Simulation summary

HSE06 run on InYSe2 (R-3m, no. 166) finished: theoretical band-gap energy = 1.25 eV
strained cells' levels (r2SCAN, without spin-orbit coupling) run on half-Heusler FeTaSb finished: hole deformation potential = 1.5 eV
Boltzmann equation in r2SCAN, with Sn's mass set to 195.1 run on SnPtO4 (I4_1md, no. 109), temperature: 300, mass of: Sn, mass: 195.1 finished: wave-like tunneling fraction of the lattice thermal conductivity at 300 K from the Boltzmann transport equation in r2SCAN with the mass of one element altered = 2.06 %, relative weight of four-phonon processes in the scattering of heat-conducting phonons at 300 K after changing the mass of one atomic species (r2SCAN Boltzmann transport) = 15.5 %, phonon MFP at 50% κ_L accumulation at 300 K from the r2SCAN BTE with the atomic mass of one element modified = 56.5 nm, κ_L along a at 300 K (BTE, r2SCAN, one element's mass modified) = 15.78 W m⁻¹ K⁻¹, b-axis lattice thermal conductivity at 300 K (BTE, r2SCAN) with the atomic mass of one element changed = 15.78 W m⁻¹ K⁻¹, c-axis lattice thermal conductivity at 300 K from the Boltzmann transport equation in r2SCAN with the atomic mass of one element altered = 22.41 W m⁻¹ K⁻¹
Boltzmann equation in r2SCAN+rVV10, with Ge's mass set to 28.1 run on ZnCu2GeTe4 (I-4, no. 82), temperature: 300, mass of: Ge, mass: 28.1 (remark: without scattering by electrons) finished: b-axis lattice thermal conductivity at 300 K (BTE, r2SCAN) with the atomic mass of one element changed = 10.08 W m⁻¹ K⁻¹, c-axis lattice thermal conductivity at 300 K from the Boltzmann transport equation in r2SCAN with the atomic mass of one element altered = 9.41 W m⁻¹ K⁻¹
r2SCAN, on the structure from HSEsol, of the electrons alone, at long wavelengths run on Cu3Er2CsSe5 (Cmcm, no. 63) finished: n_r2SCAN = 2.809, birefringence Δn (r2SCAN) = 0.163
r2SCAN run on Ni4ZrGe2 (P4_2/mnm, no. 136) finished: magnetic moment = 0.00 μB per atom
r2SCAN run on Ni4Y3B4C3 (I4/mmm, no. 139) finished: cell volume per atom = 11.5 Å^3/atom; vs lab value: volume = 11.59 Å³/atom (diffraction)
Boltzmann equation in r2SCAN+U run on RbCrUO6 (P21/c) (remark: without scattering by spins) finished: lattice thermal conductivity anisotropy κ_max/κ_min at 300 K (r2SCAN+U, BTE) = 2.46, smallest principal value of the lattice thermal conductivity tensor at 300 K from the Boltzmann transport equation with r²SCAN+U = 0.38 W m⁻¹ K⁻¹, r2SCAN+U direction-averaged lattice thermal conductivity κ_L at 300 K = 0.70 W m⁻¹ K⁻¹
HSE06 run on In2MnF6 (Imma, no. 74) finished: theoretical direct band gap = 3.52 eV, theoretical fundamental gap including spin–orbit effects = 3.49 eV
r2SCAN run on Mg5As3O12F (P6_3/m, no. 176) finished: D_calc = 3.91 g/cm3, signed distance to the hull of all other phases (positive above) = 61 meV/atom, cohesive energy E_c = 4.78 eV/atom
a photodiode's simulation (drift-diffusion, with HSE06's gap and AMSET on r2SCAN's bands) run on LiTbO2 (Pnma) (remark: for evenly absorbed light, since the calculation absorbs none) finished: saturation photocurrent per unit area = 5436.8 A/cm²
r2SCAN, harmonic run on ordered Ta0.5Nb0.5C (R-3m, no. 166) finished: min. optical phonon freq. at Γ (DFT-r2SCAN, neg. if imag.) = 89 cm^-1, frequency of the top phonon branch at Γ at the r2SCAN level, ignoring LO-TO splitting = 670 cm^-1, DFT (r2SCAN) frequency of the lowest-lying period-doubling lattice mode (imaginary taken as negative) = 82 cm^-1, largest imaginary phonon frequency (r2SCAN, given as negative, 0 if none) = 0 cm^-1, maximum phonon wavenumber at the r2SCAN level = 670 cm^-1, average phonon frequency ⟨ω⟩ calculated with r2SCAN = 375 cm^-1
r2SCAN with the gap of HSE06, with independent particles run on Bi2PbTe4 (R-3m, no. 166) finished: k (film, λ = 193 nm) = 1.15, film n at 193 nm = 1.24
PBEsol run on OsSbSe (P2_1/c, no. 14), temperature: 300 finished: largest eigenvalue of the κ_l tensor at 300 K (Peierls–Boltzmann equation, DFT-PBEsol) = 24.94 W m⁻¹ K⁻¹, directionally averaged isotopically pure lattice thermal conductivity κ_lat at 300 K from the Boltzmann transport equation with the PBEsol functional = 23.03 W m⁻¹ K⁻¹, four-phonon scattering fraction for heat-carrying phonons at 300 K (BTE, PBEsol) = 2.2 %, Λ_50 (PBEsol phonon BTE, 300 K) = 98.3 nm, κ_L along a at 300 K (PBEsol, phonon BTE) = 22.63 W m⁻¹ K⁻¹, lattice thermal conductivity along the b axis at 300 K from the Boltzmann transport equation with PBEsol = 20.68 W m⁻¹ K⁻¹
r2SCAN+rVV10 run on Sn2Hf (P6/mmm, no. 191) finished: D_calc = 10.08 g/cm3, signed distance to the hull of all other phases (positive above) = 364 meV/atom, cohesive energy E_c = 4.50 eV/atom, DOS at E_F = 0.53 per eV per atom
r2SCAN+rVV10 run on Ag2SiS3 (P2_1/c, no. 14) finished: theoretical Kane energy E_P of the lowest direct interband transition = 0.00 eV
phonons alone in r2SCAN, at 300 K run on Al2Ti4CN (P-3m1, no. 164) finished: electronic mean free path ℓ at T = 300 K from r²SCAN, with any spin–orbit coupling correction included = 6.9 nm, phonon contribution to the electrical resistivity at 300 K at the r2SCAN level, with any spin-orbit coupling (SOC) correction included = 31.28 μΩ cm
the bands' velocities (r2SCAN, with PBEsol's spin-orbit correction) run on InNi6Ta (P4/mmm, no. 123) finished: ħω_p (r²SCAN) = 2.25 eV
r2SCAN run on (110) HfLa2O5 surface (Pnma, no. 62) finished: γ_surf = 0.96 J m⁻²
Boltzmann equation in the hybrid HSE06 run on Al3CuP2Se2 (P-4m2, no. 115) finished: coherence (tunnelling) conductivity normalised to total κ_L at 300 K (HSE06 + BTE) = 1.17 %, ratio of largest to smallest principal lattice thermal conductivity at 300 K from the phonon Boltzmann equation at the HSE06 level = 2.57, HSE06-BTE phonon thermal conductivity at 300 K, minimised over all directions = 4.23 W m⁻¹ K⁻¹, HSE06 mean relative line width of the phonon modes at 300 K from the Peierls-Boltzmann equation = 1.10 %, average lattice thermal conductivity at 300 K (HSE06) = 8.67 W m⁻¹ K⁻¹
r2SCAN+U, with HSE06's ε∞ run on orthorhombic GaFeO3 finished: maximum zone-center phonon frequency with LO-TO splitting = 759 cm^-1
phonons alone in PBEsol, at 300 K run on Sr2PtAs2 (C2/m) finished: electron λ_mfp(300 K) = 4.2 nm
PBEsol, at 300 K with vibrations run on trirutile Cr2TeO6 finished: atomic volume at 300 K with phonon contributions (PBEsol) = 10.43 Å^3/atom; vs lab value: volume = 10.35 Å³/atom (diffraction)
r2SCAN run on V2Si (Pnma) finished: largest atomic magnetic moment = 0.73 μ_B, spontaneous magnetization = 0.00 T, magnitude of the spin polarisation of the Fermi-level density of states = 0.00 %, energy of the lowest non-ferromagnetic order relative to the ferromagnetic state = -5 meV per magnetic atom
r2SCAN run on (100) Ti2AlO5 surface (Cmcm, no. 63) finished: γ_surf = 1.07 J m⁻²
r2SCAN run on GaRh3Sr2 (R-3m, no. 166) finished: formation energy = -0.49 eV/atom
r2SCAN run on CdBaS2 (Pnma, no. 62) finished: G = 21 GPa, Young modulus = 52 GPa
r2SCAN+rVV10 run on TaZn2N3 (Cmc2_1, no. 36) finished: B_0 = 161 GPa
r2SCAN+rVV10 run on Mg3AsN (I4/mcm, no. 140), nonmagnetic calculation finished: D_calc = 3.63 g/cm3, cohesive energy E_c = 3.58 eV/atom
r2SCAN run on Mg6Ba2Si3 (P-62m, no. 189) finished: formation energy = -0.27 eV/atom
a photodiode's simulation (drift-diffusion, with HSE06's gap and carriers and r2SCAN's spectrum) run on CdMgGe2P4 (I-4, no. 82), wavelength: 213, thickness: 1200, diameter: 40, bias: 3, gap: HSE06, bands: hse06 finished: bandwidth (BW) as a photodiode = 20.31 GHz, quantum efficiency η at λ = 213 nm = 100 %, bandwidth-efficiency product = 20.31 GHz, saturation photocurrent per unit area = 2211.9 A/cm²
r2SCAN+rVV10 run on Al3Zn3Ti2 (Pmmm, no. 47) finished: magnetic moment = 0.00 μB per atom